formula; space group; case; measured; theory; remark; result
intermetallic AgInCuSn; Pm; -; -; PET-MAD-S 1.6 (machine-learned potential); -; formation energy 0.06 eV per atom
intermetallic TaNbRu2; P4mm; at 4 GPa; -; DFT-PBEsol; -; volume 15.3 Å³ per atom
TiWO5 (titanium tungsten oxide); Pmm2; -0.8% uniaxial strain along [010]; -; DFT-r2SCAN; -; "lattice constant a 3.822 Å; lattice constant b 12.56 Å; lattice constant c 3.819 Å; density 5.644 g/cm³; mean distance to the nearest neighbour 1.813 Å; shortest distance from Ti to its first shell of neighbours 1.737 Å"
Zn3CS; Pmmm; -; -; MACE-MPA-0 (machine-learned potential); doubtful: it relaxed to a cell whose proportions differ from the given one's by over 8%; formation energy 0.25 eV per atom
HfSnS4; P2/m; -; -; PBE+D3(BJ); without LO-TO splitting; highest zone-center phonon 327 cm⁻¹
LaCu2InO4 (lanthanum copper indium oxide); C2/m; +2% biaxial strain in the (001) plane; -; SevenNet-0 (machine-learned potential); without LO-TO splitting; highest zone-center phonon 629 cm⁻¹
demicheleite-(Br) (bismuth sulfide bromide); -; -; BiSBr (Pnma): smallest direct gap 1.97 eV (nanostructure, diffuse reflectance); HSE06@PBE; -; calculated smallest direct gap 2.819 eV
gallium(II) selenide; -; 2D slab; -; rSCAN; -; electron affinity 3.68 eV
Cd2PbSnS4 (cadmium lead tin sulfide); Cmmm; -; -; DFT (LDA); -; density of states within about 0.2 eV of the Fermi level 0.174 states/eV per atom
HfZr2TiO8 (hafnium zirconium titanium oxide); I-4; +1% biaxial strain in the (001) plane; -; DFT-PBEsol; -; volume 11.0 Å³ per atom
rutile titania; -; -; volume 10.41 Å³/atom (diffraction); PET-OMAD-S+D3(BJ) (machine-learned potential); -; volume 10.2 Å³ per atom
1:2 ordered perovskite barium magnesium niobium oxide; -; at 2.5 GPa; -; DFT-r2SCAN; -; change in volume -1.663 %